We ran HSE on CsTlMgSnO<sub>4</sub> (space group P4/nmm, tetragonal) and found that its calculated band gap E<sub>g</sub> is 0.46 eV.
We ran HSE on Gd<sub>16</sub>Ga<sub>8</sub>O<sub>35</sub> (space group P1, triclinic) and found that its calculated band gap E<sub>g</sub> is 3.33 eV.
Experiment gives CsVO3 (Pbcm) an optical gap of 3.4 eV (absorption edge, approximate). When CsVO<sub>3</sub> (space group Pbcm, orthorhombic) is calculated with HSE, the calculated band gap E<sub>g</sub> is 4.71 eV.
In experiments on NaSbTe2 (alloy, Fm-3m), the band gap is 0.47 eV. We ran HSE06 with spin-orbit coupling on NaSbTe<sub>2</sub> (space group R-3m, rhombohedral) and found that its calculated band gap E<sub>g</sub> is 0.97 eV.
In the lab, Bi2Ti2O7 (Fd-3m) shows a band gap of 3.0 eV. When pyrochlore Bi<sub>2</sub>Ti<sub>2</sub>O<sub>7</sub> is calculated with HSE, the calculated band gap E<sub>g</sub> is 3.90 eV.
We ran r2SCAN0 on Sr<sub>6</sub>MgPt<sub>7</sub>F<sub>42</sub> (space group R-3, rhombohedral) and found that its calculated band gap E<sub>g</sub> is 6.24 eV.
When LiThCu<sub>4</sub> (space group Cmmm, orthorhombic) is calculated with r²SCAN, the calculated band gap E<sub>g</sub> is 0.00 eV.
When Ca3N2 (α, anti-bixbyite, Ia-3) is measured, the band gap is 1.55 eV. We ran HSE on Ca<sub>3</sub>N<sub>2</sub> (space group P-3m1, trigonal) and found that its calculated band gap E<sub>g</sub> is 2.83 eV.
We ran HSE on Rb<sub>2</sub>AgTbCl<sub>6</sub> (space group Fm-3m, cubic) (remark: 4f levels left out) and found that its calculated band gap E<sub>g</sub> is 5.08 eV.
When NbCu<sub>3</sub>Po<sub>4</sub> (space group P-43m, cubic) is calculated with r2SCAN+rVV10, the calculated band gap E<sub>g</sub> is 0.80 eV.
We ran r²SCAN on NaLiSr<sub>4</sub>Co<sub>16</sub>Al<sub>12</sub>Si<sub>4</sub> (space group P4/mmm, tetragonal) and found that its calculated band gap E<sub>g</sub> is 0.00 eV.
When AlSiP (space group R3m, rhombohedral) is calculated with DD-RSH-CAM, the calculated band gap E<sub>g</sub> is 1.81 eV.